* Na3Co2O4 [Cmcm]: PBE+U ΔH_f -1.5 eV atom⁻¹
* NaYbS2 [#166]: LAK volume per atom 22 Å^3/atom [lab value: volume = 21.68 Å³/atom (293 K, diffraction)]